DFT results

Calculations on tetragonal BeZnPb2As4 [I-42m, #121] with HSE (remark: doubtful: it includes the strain energy of another functional's geometry) yield a formation energy of -0.09 eV/atom.

Calculations on orthorhombic Ta3NbRh4In2 [Amm2, #38] (-0.8% isotropic strain within the (010) plane) with GGA-PBEsol yield a volume of 16.5 Å³/atom.

With MACE-MPA-0 (machine-learned potential), we obtain for tetragonal ZrRuIr6 [P4/mmm, #123] a lowest optical phonon at the zone centre (negative if imaginary) of 102.6 cm⁻¹.

Calculations on trigonal HfVInN [P-3m1, #164] with GGA-PBEsol yield a volume of 14.7 Å³/atom.

With GGA-PBEsol, we obtain for monoclinic RbCsAg3AuP2 [Cm, #8] an electron effective mass of 0.19 m_e.

Calculations on rhombohedral V3W2 [R-3m, #166] with PET-OMAD-S (machine-learned potential) yield a lowest optical phonon at the zone centre (negative if imaginary) of 140.6 cm⁻¹.

Calculations on NaYSeTe [R3m] with HSE yield a volume of 28.5 Å³/atom.

With r²SCAN, we obtain for monoclinic HfZrAl [Pm, #6] a volume of 20.7 Å³/atom.

With vdW-DF2, we obtain for Sr2SeI2 [P-3m1] a bulk modulus of 17 GPa.

With WC, we obtain for cubic Ga3AlN4 [P-43m, #215] (+0.8% isotropic strain within the (001) plane) a theoretical smallest direct gap of 2.330 eV. In experiments on Ga3AlN4 (alloy, P63mc), the band gap is 3.95 eV (film, 106 nm, 300 K, spectroscopic ellipsometry).

Calculations on K3PbSe3 [C2/m] with r²SCAN yield a density of 3.754 g/cm³, a mean distance to the nearest neighbour of 2.923 Å, a lattice constant a of 9.366 Å, a lattice constant b of 13.35 Å, a lattice constant c of 8.917 Å and a β of the conventional cell of 117.0 °.

Calculations on orthorhombic In4S4TeSe [Imm2, #44] with r2SCAN+D3(BJ) yield a mean electronic relative permittivity of 5.114 and a long-wavelength refractive index (mean over directions) of 2.261.

Calculations on rhombohedral Sr2GaAl [R3m, #160] with rVV10 yield a density of states within about 0.2 eV of the Fermi level of 0.572 states/eV per atom.

With PET-MAD-S 1.6 (machine-learned potential), we obtain for cubic Ag7P [Fm-3m, #225] a longitudinal speed of sound in a polycrystal of 3.579 km/s, a transverse speed of sound in a polycrystal of 1.660 km/s and an elastic Debye temperature of 216.0 K.

With r2SCAN+D3(BJ), we obtain for trigonal W4S3Se5 [P3m1, #156] a lowest optical phonon at the zone centre (negative if imaginary) of 16.12 cm⁻¹.

Calculations on A15 V3Au [Pm-3n, #223] with r²SCAN yield a volume of 14.2 Å³/atom. In experiments on V3Au (Pm-3m), the volume is 15.57 Å³/atom (diffraction).

Calculations on trigonal BaSn2Te3 [P-3m1, #164] with GGA-PBEsol yield an elastic Debye temperature of 198.2 K.

With HSEsol, we obtain for cubic Ba2P [Fm-3m, #225] a volume of 36.2 Å³/atom.

With GGA-PBEsol, we obtain for tetragonal InAl2NAs2 [I-4m2, #119] a volume of 19.0 Å³/atom.

Calculations on trigonal Sn3Ge8Pb [P3m1, #156] with rev-vdW-DF2 yield a lowest optical phonon at the zone centre (negative if imaginary) of 23.26 cm⁻¹.

With HSE, we obtain for rhombohedral LiFeF6 [R-3, #148] (remark: doubtful: two programs disagree under PBEsol) a largest spin moment on one atom of 2.596 μB.

With DFT-LDA, we obtain for NaIn2GaI4 [P2/m] a theoretical smallest direct gap of 0.815 eV.

Calculations on rhombohedral CuSiAsTe [R3m, #160] with r2SCAN+SOC yield a density of states within about 0.2 eV of the Fermi level of 0.246 states/eV per atom and a mean Fermi velocity of 3.787 10⁵ m/s.

Calculations on CdCN2 [I-42d] with GGA-PBEsol yield a lowest optical phonon at the zone centre (negative if imaginary) of 29.18 cm⁻¹.